Task: estimate the r²SCAN result for NbRe₂B₆ (Cmcm).
Answer: formation enthalpy -0.41 eV atom⁻¹

Q: What does r2SCAN, calibrated give for AgInSn₂S₆ (C2/m) (element: Sn)?
A: The tin-119 chemical isomer shift is 1.18 mm/s.

Q: What does r²SCAN give for Co₇Pd (P4/mmm)?
A: The theoretical band gap Eg is 0.00 eV.

Q: What does r²SCAN give for CsBF₄ (Pnma)?
A: The cell volume per atom is 17.7 Å3/atom.
As measured, it has a volume of 18.12 Å³/atom (diffraction).